LAK gives CdZnW2O8 (P2, no. 3) (+1.6% biaxial strain in the (100) plane) a calculated lowest direct bandgap of 3.586 eV.

LDA (VWN) predicts that Mo (Im-3m) has an electronic DOS in a window of about ±0.2 eV centered on the Fermi energy of 0.632 states/eV per atom and an avg. Fermi velocity vF of 7.848 10⁵ m/s.

Experimentally, CdF2 (Fm-3m) has a = 5.39 Å (cF12) and a density of 6.33 g/cm³ (298 K). GGA-PBEsol predicts that fluorite CdF2 (Fm-3m, no. 225) has a lattice parameter along the a axis of 5.384 Å, a crystal density of 6.402 g/cm^3, a mean NN distance of 2.331 Å, a shortest Cd nearest-neighbour distance of 2.331 Å and a maximum distance from Cd to its first-shell neighbors of 2.331 Å.

PET-MAD-S 1.6 (machine-learned potential) predicts that NiAl2 (Immm, no. 71) (+1.2% shear strain between [010] and [001]) (remark: doubtful: it relaxed to a cell whose proportions differ from the given one's by over 8%) has an E_strained − E_unstrained of 0.521 meV/atom and a tangential stress of 1.018 GPa.

GGA-PBE gives GeC (R-3m) a lowest optical phonon frequency at Γ (imaginary shown as negative) of 134.7 1/cm.

DFT-LDA predicts that YAlAs2 (P4/mmm) (remark: doubtful) has an electronic DOS in a window of about ±0.2 eV centered on the Fermi energy of 0.249 states/eV per atom.

GGA-PBEsol predicts that KPb2PCl2 (P-6m2, no. 187) (remark: doubtful: the gap is so narrow that the bands may be inverted) has a hole effective mass (harmonic mean over directions) of 0.590 mₑ.

PET-OMat-S+D3(BJ) (machine-learned potential) gives Cd2AsCl (R3m, no. 160) (remark: doubtful: the cell is unstable against strain in DFT) an elastic tensor component C11 of 65.02 GPa, an elastic tensor component C12 of 43.24 GPa, an elastic tensor component C13 of 14.06 GPa, an elastic tensor component C33 of 29.67 GPa and an elastic tensor component C44 of -2.03 GPa.

PET-OMat-S (machine-learned potential) predicts that sinoite (Si2N2O) (+2% uniaxial strain along [001]) has an E_strained − E_unstrained of 4.844 meV/atom and a σ (uniaxial, tension positive) of 6.312 GPa.

GGA-PBEsol predicts that SnSi2CGe2 (I-4m2) (+0.8% biaxial strain in the (001) plane) (remark: doubtful) has an electronic DOS in a window of about ±0.2 eV centered on the Fermi energy of 0.307 states/eV per atom and an E_strained − E_unstrained of 0.397 meV/atom.

GGA-PBEsol predicts that spinel Y2CdS4 (-1.5% biaxial strain in the (001) plane) has a lowest optical phonon frequency at Γ (imaginary shown as negative) of 49.34 1/cm.

GGA-PBE gives SnGe (F-43m) (at 6 GPa) an atomic volume of 27 A^3/atom.

SevenNet-0 (machine-learned potential) predicts that Fe4SbP (P4mm, no. 99) has a formation energy from the elements of -0.2 eV atom⁻¹.

GGA-PBE gives t-HfO2 (-1.5% biaxial strain in the (001) plane, other dimensions held) an E_strained − E_unstrained of 10.13 meV/atom and an average in-plane stress (σxx + σyy)/2 (tensile > 0) of -9.552 GPa.

GGA-PBEsol gives Pb3MgSnS5 (I4mm) a formation energy from the elements of -0.7 eV atom⁻¹.

DFT-LDA predicts that an atomically thin sheet of MoS2 (+4.5% biaxial strain in its plane) has a hole effective mass (harmonic mean over directions) of 1.717 mₑ, an E_strained − E_unstrained of 57.02 meV/atom and a mean normal membrane stress (tension positive) of 6.847 N/m.

PBE+D3(BJ) gives In4TeSeS2 (R3m, no. 160) (remark: doubtful: the gap is so narrow that the bands may be inverted) an average electron effective mass of 0.09 mₑ.

In experiments on Al4C3 (R-3m), the band gap is 2.3 eV (single crystal, optical absorption). GGA-PBEsol predicts that rhombohedral Al4C3 (R-3m) has a calculated band gap Eg of 1.2 eV.

In experiments on As2S3 (P21/c), the volume is 23.14 Å³/atom (diffraction). r²SCAN+rVV10 gives As2S3 (R-3m, no. 166) an atomic volume of 20 A^3/atom.

revPBE gives AuTlTe2 (I-4m2, no. 119) (-1.5% biaxial strain in the (001) plane) (remark: doubtful: the average over energy may be far from the value at the Fermi level itself, and can even change the other way) an electronic DOS in a window of about ±0.2 eV centered on the Fermi energy of 0.480 states/eV per atom.

PET-OMat-S (machine-learned potential) gives SnPb2Si3Ge6 (P31m) (-2.4% biaxial strain in the (0001) plane, other dimensions held) (remark: without LO-TO splitting) a top zone-centre optical mode of 354 1/cm.

HSEsol predicts that beta-MoSi2 (P6222) (+2.4% uniaxial strain along [1-100], other dimensions held) has a calculated lowest direct bandgap of 0.979 eV.

r²SCAN predicts that V2STe2 (P3m1, no. 156) (-3.6% biaxial strain in the (0001) plane) has a magnetic moment of 0.0 μB per atom.

PET-OMAD-S (machine-learned potential) gives LiNa2CuSe2 (P-6m2, no. 187) a lowest optical phonon frequency at Γ (imaginary shown as negative) of 62.72 1/cm.